According to PBE, C15 Pt2La (space group Fd-3m, No. 227) has an E_f of -1.07 eV/atom.
At the r2SCAN+D4 level, spinel Cr2MnS4 shows a cell volume per atom of 18.2 Å³/atom. Experimentally, it has a volume of 18.45 Å³/atom (diffraction).
According to vdW-DF-cx, Na2Ti3O7 (space group P21/m) has a cell volume per atom of 12.1 Å³/atom. In the lab, Na2Ti3O7 (P21/m) shows a volume of 12.16 Å³/atom (diffraction).
At the AM05 level, α-IrNa2O3 (remark: the same as without the splitting, since it is a metal in AM05) shows a highest phonon frequency as q → 0 including the nonanalytic term of 542 cm-1.
According to revTPSS, hcp Dy (space group P63/mmc, No. 194) (remark: 4f moments left out) has a spin magnetic moment of Dy of 0.00 Bohr magnetons. In experiments on Dy (P63/mmc), the ordered moment is 10 μB (hcp, for Dy, approximate).
According to revPBE, Li3NiCoMnO6 (space group C2) (remark: the highest of several in any direction) has a LO(Γ) frequency of 602 cm-1.
At the revPBE+D3 level, A15 V3Ge (space group Pm-3n, No. 223) shows a net magnetization of 0.00 μB per atom.
At the PBE level, TeCl4 (space group C2/c, No. 15) (remark: it relaxed far from the starting structure) shows a cell volume per atom of 39.7 Å³/atom. Measurements on TeCl4 (C2/c) find a volume of 29.59 Å³/atom (173 K, diffraction).
According to HSE06+D3, normal spinel Al2MgO4 has an E_f of -3.19 eV/atom. When it is measured, the formation enthalpy is -2299.9 kJ/mol (298 K).
According to r2SCANh, Gd2Ba3P4S16 (space group Pbcn, No. 60) has a cell volume per atom of 25.6 Å³/atom. Experimentally, it has a volume of 24.87 Å³/atom (293 K, diffraction).
According to r2SCAN+rVV10, CdCl2-type CoCl2 has a spin magnetic moment of Co of 2.60 Bohr magnetons. Measurements on CoCl2 (R-3m) find an ordered moment of 3.1 μB (rhombohedral, for Co, neutron diffraction).
At the PBE0 level, GaTlTe2 (space group I4/mcm, No. 140) shows a calculated bandgap energy of 1.61 eV. Experimentally, it has a band gap of 0.84 eV (thermal gap from electrical transport).
According to rVV10, InTlP2Se6 (space group P-1, No. 2) has an E_f of -0.24 eV/atom.
According to r2SCAN+D3, Cd2EuP2 (space group P-3m1, No. 164) has an E_f of -0.77 eV/atom.
At the revPBE+D3 level, Ba2NiWO6 (space group Fm-3m) shows a lattice parameter along the a axis of 8.082 angstrom. Measurements on Ba2NiWO6 (Fm-3m) find a = 8.06 Å (powder, diffraction).
At the HSE06 level, alpha-KNO3 (space group Pnma) shows a lattice parameter along the a axis of 6.568 angstrom, a cell parameter along the b axis of 5.443 angstrom and a c of 9.218 angstrom. In the lab, it shows a = 5.41 Å (oP20, on the paper's own axes).
At the MS2 level, C14 Mn2Hf (space group P63/mmc, No. 194) shows a cell volume per atom of 14.3 Å³/atom. When it is measured, the volume is 14.79 Å³/atom (diffraction).
According to rVV10, cotunnite-type PbBr2 (space group Pnma) has an E_f of -0.93 eV/atom. As measured, it has a formation enthalpy of -66 kcal/mol (298 K).
According to vdW-DF2, Li2WO6Te (space group P21/c, No. 14) has a lattice parameter along the a axis of 5.499 angstrom, a cell parameter along the b axis of 13.481 angstrom, a c of 8.648 angstrom and a β of 124.98 deg.
According to PBE+D3, HgCr2Se4 (space group Fd-3m) (remark: D3 may have made this false) has a net magnetization of 0.86 μB per atom. In experiments on HgCr2Se4 (Fd-3m), the net moment is 0.857 μB/atom (give or take 0.1, at 2 K, by magnetometry, on a single crystal).
At the r2SCANh level, L12 AlNi3 shows a lattice parameter along the a axis of 3.520 angstrom. Experimentally, it has a = 3.57 Å (property table).
At the PBE0 level, antifluorite K2O shows an E_f of -0.99 eV/atom. When K2O (Fm-3m) is measured, the formation enthalpy is -86.4 kcal/mol (anti-fluorite, 298 K).
According to r2SCAN0, La2O2(SO4) (space group C2/c) has an E_f of -3.03 eV/atom.
According to r2SCAN+rVV10, Heusler SnCuRh2 has a cell volume per atom of 14.4 Å³/atom. When it is measured, the volume is 14.51 Å³/atom (diffraction).